Computed values

crystal & space group & lab value & theory & volume [A^3/atom] \\
\hline
Au4ZnIn2Sn3 & P3m1 & - & r²SCAN & 22.7 \\
BaScIrO6 & P312 & - & r²SCAN & 15.6 \\
Ca2Pd8As & Amm2 & - & r²SCAN & 18.4 \\
PaCo2SiC & Cmcm & - & r²SCAN & 13.1 \\
YPtSb & Pnma & YPtSb (F-43m): volume 23.05 Å³/atom (diffraction) & r²SCAN & 21.9 \\
Ca3Ni2Rh2As4 & P-3m1 & - & r²SCAN & 19.3 \\
CoPdPtAu & P4mm & - & r²SCAN & 14.9 \\
Rh3Te2 & Ibam & Rh3Te2 (Cmcm): volume 17.70 Å³/atom (diffraction) & r²SCAN & 18.3 \\
ThInH & Cmcm & - & r²SCAN & 19.9 \\
SrSc2Zn9 & R-3m & - & r²SCAN & 17.3 \\
Sr5In3 & I4/mcm & volume 39.25 Å³/atom (diffraction) & r²SCAN & 39.8 \\
Y3Au4Sn2Si2 & Immm & - & r²SCAN & 21.1 \\
Sc2CoSn2 & Ibam & - & r²SCAN & 21.2 \\
ZrTeS & P63mc & - & r2SCAN+rVV10 & 27.2 \\
Sr3CaBr8 & R-3m & - & r2SCAN+rVV10 & 35.1 \\
MgAg2Cd & Fm-3m & volume 18.29 Å³/atom (diffraction) & r²SCAN & 18.3 \\
BaCaZnIn & F-43m & - & r²SCAN & 31.8 \\
KAgS2 & C2/c & - & r2SCAN+rVV10 & 25.9 \\
Ba4GaN & C2/m & - & r2SCAN+rVV10 & 37.2 \\
Fe6Ni2Pt & C2/m & - & r²SCAN & 12.1 \\
Ni6Zn5Ge & Immm & - & r²SCAN & 11.7 \\
PtRu2O6 & P-3m1 & - & r²SCAN & 11.0 \\
CoPd5Cu2 & I4/mmm & - & r²SCAN & 13.8 \\
Bi(SeO3)Cl & Pnma & Bi(SeO3)Cl (Pna21): volume 18.27 Å³/atom (diffraction) & r²SCAN & 18.5 \\
KHSeO3 & P-1 & - & r²SCAN & 14.2 \\
Pd2CuAu4 & C2/m & - & r²SCAN & 15.9 \\
MnFeIrGe & Pmn21 & - & r²SCAN & 13.3 \\
V6WAl & Pm-3 & - & r²SCAN & 13.9 \\
NaBCl4 & I-42m & - & r²SCAN & 23.4 \\
YSc3Pt4 & P4/mmm & - & r²SCAN & 18.6 \\
TiFe4Ni15 & P4/mmm & - & r²SCAN & 11.0 \\
ScHfZrIn & P4/nmm & - & r²SCAN & 22.4 \\